{"formula": "La2PdPtGa4Al8", "sg": "I4/mmm", "xc": "HSE06", "B_0 [GPa]": 97}
{"formula": "TiNiCu4Al2", "sg": "Pmmm", "xc": "r2SCAN", "DOS near E_F (about ±0.2 eV) [states/eV per atom]": 0.556}
{"formula": "AgBC4N4", "sg": "P-43m", "xc": "HSE06", "volume [A^3/atom]": 19.3}
{"formula": "B6NP5", "sg": "Pmm2", "xc": "HSE06", "calculated electronic band gap [eV]": 1.70}
{"formula": "Ag3CuAl2", "sg": "Amm2", "xc": "SevenNet-l3i5 (machine-learned potential)", "lowest optical phonon frequency at Γ (imaginary shown as negative) [1/cm]": 37.20}
{"formula": "Fe4CoAs4", "sg": "I4/m", "xc": "PBEsol", "formation energy [eV atom⁻¹]": -0.22}
{"formula": "CsRb3Zn2Sn2", "sg": "Pm", "xc": "PET-OMAD-S (machine-learned potential)", "formation energy [eV atom⁻¹]": -0.15}
{"formula": "Ni2PtAl3", "sg": "P3m1", "xc": "PBEsol", "DOS near E_F (about ±0.2 eV) [states/eV per atom]": 0.500}
{"formula": "tetragonal CaTiO3", "sg": "I4/mcm", "case": "uniaxial [110] strain of +1.5%, laterally clamped", "xc": "GW (G0W0 from HSE06)", "calculated electronic band gap [eV]": 4.26, "lab value": "unstrained CaTiO3 (Pnma): band gap = 3.4 eV (single crystal)"}
{"formula": "CaCu2Ga", "sg": "R-3m", "case": "at the lattice parameters of CaCu2Al", "xc": "MACE-MPA-0 (machine-learned potential)", "G_H [GPa]": 26.61, "modulus of elasticity (Hill average) [GPa]": 67.28, "C11 [GPa]": 132.7, "C12 [GPa]": 50.72, "C13 [GPa]": 11.49, "C33 [GPa]": 61.68}
{"formula": "Hg7S2Te5", "sg": "R3m", "xc": "Stillinger-Weber (force field)", "B_0 [GPa]": 48}
{"formula": "YIrAl6", "sg": "P4/mmm", "xc": "r2SCAN-L", "formation energy [eV atom⁻¹]": -0.53}
{"formula": "VRh7", "sg": "P-6m2", "xc": "HSE06", "remark": "doubtful: it includes the strain energy of another functional's geometry", "formation energy [eV atom⁻¹]": -0.22}
{"formula": "Co2Pd3Pt3", "sg": "Fmmm", "xc": "HISS", "remark": "not the ground state", "DOS near E_F (about ±0.4 eV) [states/eV per atom]": 0.442, "spin polarization near E_F [%]": -25.22, "largest single-site spin moment (m_max) [Bohr magnetons]": 2.736}
{"formula": "Na3Cl2Br", "sg": "P-3m1", "xc": "GW (G0W0 from PBE)", "calculated electronic band gap [eV]": 7.05}
{"formula": "MnAlSn", "sg": "P4/nmm", "case": "spins up-up-down-down", "xc": "r2SCAN", "remark": "doubtful", "energy relative to the ferromagnetically initialized state [meV per Mn atom]": 49.91}
{"formula": "GaAlP2", "sg": "Cm", "xc": "LAK", "hole effective mass (harmonic mean over directions) [m_0]": 0.398}
{"formula": "BaSrY2O5", "sg": "P1", "xc": "HSE06", "volume [A^3/atom]": 16.7}
{"formula": "Ba2Ag4InGe3", "sg": "P-4m2", "xc": "r2SCAN", "B_0 [GPa]": 60}
{"formula": "Mn2Co21B6", "sg": "Fm-3m", "case": "at a pressure of 6 GPa", "xc": "PBEsol", "volume [A^3/atom]": 9.1}
{"formula": "La3O", "sg": "R-3c", "xc": "r2SCAN", "calculated electronic band gap [eV]": 0.00}
{"formula": "CrHfCN", "sg": "P2_1/c", "xc": "PBEsol+DMFT", "maximum dynamically screened moment of a d shell in the paramagnetic state [Bohr magnetons]": 2.602, "largest unscreened (instantaneous) d-shell local moment [Bohr magnetons]": 2.959}
{"formula": "W2Fe3Sb", "sg": "P6_3/mmc", "xc": "PET-OMat-S (machine-learned potential)", "lowest optical phonon frequency at Γ (imaginary shown as negative) [1/cm]": 44.77}
{"formula": "thiourea phase V (CH4N2S)", "case": "uniaxial [001] strain of +2.4%, laterally clamped", "xc": "LDA", "calculated direct band gap [eV]": 3.389}
{"formula": "Zr2CrWTa4C8", "sg": "P-1", "xc": "r2SCAN", "net magnetization [μB/atom]": 0.14}
{"formula": "SrPb2Te3", "sg": "P-3m1", "xc": "PBEsol", "formation energy [eV atom⁻¹]": -0.80}
{"formula": "CaNi5AlGa", "sg": "Cmcm", "xc": "PET-OMat-S (machine-learned potential)", "volume [A^3/atom]": 13.3}
{"formula": "CH6BF4N3", "sg": "R3m", "case": "at a pressure of 2 GPa", "xc": "HSE06+D3", "lowest optical phonon frequency at Γ (imaginary shown as negative) [1/cm]": 61.00}
{"formula": "AlGaTe3", "sg": "Pmm2", "xc": "r2SCAN", "hole effective mass (harmonic mean over directions) [m_0]": 0.620}
{"formula": "Ni3Se4", "sg": "Fd-3m", "xc": "SevenNet-0 (machine-learned potential)", "B_0 [GPa]": 100}
{"formula": "Ru2Rh4CoCu", "sg": "C222", "xc": "PBEsol", "remark": "doubtful", "net magnetization [μB/atom]": 0.20}
{"formula": "Mg8SeTe7", "sg": "Pmm2", "case": "+4.5% uniaxial strain along [010], other dimensions held", "xc": "CHGNet 0.3.0 (machine-learned potential)", "total energy per atom referenced to zero strain [meV/atom]": 10.04, "σ (uniaxial, tension positive) [GPa]": 2.102}